{"formula": "YAlN2", "sg": "Pna21", "xc": "DD-r2SCANH with spin-orbit coupling", "computed band gap [eV]": 4.05}
{"formula": "Pt12Si5", "sg": "I4/m", "case": "(211) face", "xc": "DFT (r2SCAN)", "γ_surf [J m⁻²]": 1.40}
{"formula": "alphaII-VO(PO4)", "xc": "r2SCAN+rVV10", "magnetic moment [μB/atom]": 0.00}
{"formula": "Zr5Si2Bi2", "sg": "Cmce", "case": "(100) face", "xc": "BEEF-vdW, on RPBE's structures", "E_ads(H) from BEEF-vdW [eV]": -0.58}
{"formula": "MoB", "sg": "P-6m2", "xc": "DFT (r2SCAN)", "magnetic moment [μB/atom]": 0.00}
{"formula": "MnPd5", "sg": "Cmmm", "xc": "DFT (r2SCAN)", "average energy of a set of vacancies [eV]": 1.44}
{"formula": "CuCd2InS4", "sg": "Pmn21", "xc": "DFT (r2SCAN)", "formation energy per atom [eV/atom]": -0.72}
{"formula": "Ba4SnS5", "sg": "I4", "case": "(130) face", "xc": "r2SCAN+rVV10", "electron affinity χ from a semilocal functional [eV]": 2.01, "ionization potential (semilocal DFT) [eV]": 4.06}
{"formula": "NbRhP", "sg": "Pnma", "case": "(110) face", "xc": "DFT (r2SCAN)", "γ_surf [J m⁻²]": 1.98}
{"formula": "ZnIn2Se4", "sg": "I-4", "expt.": "band gap = 1.82 eV", "xc": "hybrid DFT (HSE06)", "computed band gap [eV]": 1.96}
{"formula": "Rb3ScV2O8", "sg": "P-3m1", "xc": "r2SCAN+rVV10", "density [g/cm^3]": 3.90, "formation energy ΔEcp relative to the most competing phases [meV/atom]": -32, "cohesive energy Ec [eV/atom]": 5.61}
{"formula": "MnGa7Mo8O32", "sg": "Fmm2", "xc": "hybrid DFT (HSE06)", "cell volume per atom [Å^3/atom]": 10.6}
{"formula": "Y5Mo2O12", "sg": "C2", "xc": "r2SCAN+U+rVV10", "density [g/cm^3]": 5.52, "formation energy ΔEcp relative to the most competing phases [meV/atom]": -5}
{"formula": "TiRu7O16", "sg": "Immm", "xc": "DFT (r2SCAN)", "magnetic moment [μB/atom]": 0.08}
{"formula": "AgIrS2", "sg": "R-3m", "xc": "hybrid DFT (HSE06)", "computed band gap [eV]": 1.84}
{"formula": "β-Sn", "sg": "I41/amd", "case": "(001) surface", "expt.": "Sn (β (white), I41/amd): work function = 4.42 eV (photoelectric)", "xc": "DFT (r2SCAN)", "work function [eV]": 4.18}
{"formula": "CdS", "sg": "P63mc", "expt.": "CdS (wurtzite, P63mc): electron mass = 0.205 m_e (single crystal, exciton magneto-absorption)", "xc": "r2SCAN+rVV10", "m*_DOS,e [m₀]": 0.16, "DOS effective mass md* for holes [m₀]": 2.10, "smallest vertical gap to the next band up among states near the conduction band edge [eV]": 0.44, "lightest principal electron mass [m₀]": 0.16, "maximum directional electron effective mass [m₀]": 0.16, "energy of the lowest opposite-spin conduction state above the conduction band minimum [eV]": 0.00}
{"formula": "Mg5SeS4", "sg": "R-3m", "case": "(10-17) face", "xc": "r2SCAN+rVV10", "γ_surf [J m⁻²]": 0.70}
{"formula": "ZrOS", "sg": "P213", "case": "start: r²SCAN", "xc": "GW (G0W0@r2SCAN)", "computed band gap [eV]": 3.83}
{"formula": "La3GaO6", "sg": "Cmc21", "xc": "hybrid DFT (HSE06)", "computed minimum direct energy gap [eV]": 5.62}
{"formula": "Ag2BeSiTe4", "sg": "I-4", "case": "(102) face", "xc": "r2SCAN+rVV10", "γ_surf [J m⁻²]": 0.49}
{"formula": "Sr3MgSi2O8", "sg": "C2/c", "xc": "DFT (r2SCAN)", "bulk modulus B [GPa]": 110}
{"formula": "Bi15ScZr8O40", "sg": "P1", "xc": "DFT (r2SCAN)", "lightest principal electron mass [m₀]": 0.53, "maximum directional electron effective mass [m₀]": 0.66, "vertical energy gap from the conduction band edge to the next band up [eV]": 0.47, "smallest vertical gap to the next band up among states near the conduction band edge [eV]": 0.08, "energy of the lowest opposite-spin conduction state above the conduction band minimum [eV]": 0.00, "effective hole mass mh* along the direction of smallest mass [m₀]": 0.78}
{"formula": "YPd2Si", "sg": "Pnma", "xc": "DFT (r2SCAN)", "formation energy per atom [eV/atom]": -1.00}
{"formula": "mullite-type Al5O6(BO3)", "case": "(010) face", "xc": "DFT (r2SCAN)", "remark": "a learned potential puts a cut that couldn't be used 0.18 J/m² lower", "electron affinity χ from a semilocal functional [eV]": 3.12, "ionization potential (semilocal DFT) [eV]": 8.75}
{"formula": "orthorhombic GeS", "sg": "Pnma", "expt.": "band gap = 1.6 eV", "xc": "DD-r2SCANH with spin-orbit coupling", "computed band gap [eV]": 1.74}
{"formula": "VCrB4", "sg": "P6/mmm", "xc": "DFT (r2SCAN)", "magnetic moment [μB/atom]": 0.00}
{"formula": "PaSc3Ru3", "sg": "R3m", "case": "(10-10) surface", "xc": "DFT (r2SCAN)", "γ_surf [J m⁻²]": 1.61}
{"formula": "Mg4O(AsO4)2", "sg": "P21/c", "xc": "DFT (r2SCAN)", "r2SCAN-calculated ε_inf": 2.83}
{"formula": "Nb5Si3", "sg": "I4/mcm", "case": "(211) face", "xc": "DFT (r2SCAN)", "work function [eV]": 4.25}
{"formula": "AgHgO2", "sg": "C2/m", "xc": "DFT (r2SCAN)", "formation energy per atom [eV/atom]": -0.26}
{"formula": "Sc3InO", "sg": "Pm-3m", "xc": "r2SCAN+rVV10", "cell volume per atom [Å^3/atom]": 17.2}